Simulation summary

- yttrium bismuth oxide (Y2BiO2) [I4/mmm], +2.4% uniaxial strain along [100]: r²SCAN density of states within about 0.2 eV of the Fermi level 0.121 states/eV per atom, uniaxial stress, positive in tension 1.664 GPa
- ZnPd2Ag intermetallic [Fm-3m], on the lattice of MgPd2Ag: rSCAN density of states within about 0.2 eV of the Fermi level 0.209 states/eV per atom, mean Fermi velocity 8.945 10⁵ m/s
- AuLiH2S2 [Pm]: GGA-PBEsol energy of formation -0.3 eV per atom
- Ru3CoCu6Al2 intermetallic [Cm]: r²SCAN+rVV10 density of states within about 0.4 eV of the Fermi level 0.531 states/eV per atom, spin polarisation near the Fermi level -10.73 %, largest spin moment on one atom 2.053 μB
- Np [P4/nmm]: CHGNet 0.3.0 (machine-learned potential) (remark: doubtful: it relaxed to a cell whose proportions differ from the given one's by over 8%) volume 19 Å³ per atom [experiment: Np (Pnma): volume = 19.22 Å³/atom (diffraction)]
- magnesium lead tin selenide (Mg2Pb2SnSe5) [I4/mmm], at 2 GPa: r²SCAN change in volume -3.706 %
- CaPt2GaPb intermetallic [P4/nmm]: MACE-MPA-0 (machine-learned potential) elastic constant C44 4.71 GPa, Poisson's ratio (Hill average) 0.453, longitudinal speed of sound in a polycrystal 2.692 km/s, transverse speed of sound in a polycrystal 0.790 km/s, elastic Debye temperature 96.11 K
- Sn2GeCdSe4 [Pm]: HSE06 (remark: doubtful: it includes the strain energy of another functional's geometry) energy of formation -0.4 eV per atom